formula, space group, case, observed, theory, result
cubic beryllium nitride, "Ia-3, #206", -, volume 6.75 Å³/atom (diffraction), r²SCAN, volume 6.7 A^3/atom
monoclinic Cu2Al6O5(BO3)4, "Cm, #8", -, -, HSE06, computed VBM–CBM gap 4.13 eV
tetragonal Mn3Co4Ge (manganese cobalt germanide), "I4/mmm, #139", "u: 5.0, j: 0.61, double counting: fixed, bands: r2scan, kelvin: 480", -, "r2SCAN+DMFT at 480 K with U = 5 eV, J = 0.61 eV and a fixed double counting, paramagnetic", DMFT bandgap E_g in the PM phase 0.0 eV; maximum persistent local magnetic moment along one axis in the paramagnetic state (DMFT) 2.96 μB; largest equal-time local moment along one axis in DMFT 3.25 μB
monoclinic CrTi2O5 (chromium titanium oxide), "C2/c, #15", -, -, HSE06, "computed smallest direct band-gap energy E_g,dir 0.66 eV"